{"formula": "ZnSiO3", "sg": "R3c", "xc": "DFT-HSE06", "cell volume per atom [Å3/atom]": 8.4, "experimental value": "ZnSiO3 (C2/c): volume = 11.05 Å³/atom (diffraction)"}
{"formula": "Ni6SiGe", "sg": "P4/mmm", "case": "-1% strain applied along the [100] axis", "xc": "DFT-HSE06", "computed bandgap [eV]": 0.00}
{"formula": "W4C3", "sg": "R-3m", "xc": "OFR2", "DOS near EF (about ±0.2 eV) [states/eV per atom]": 0.481}
{"formula": "BiPTe3", "sg": "R3m", "xc": "PET-OMAD-S+D3(BJ) (machine-learned potential)", "lowest Γ-point phonon frequency excluding acoustic modes (imaginary reported as negative) [cm^-1]": 60.39}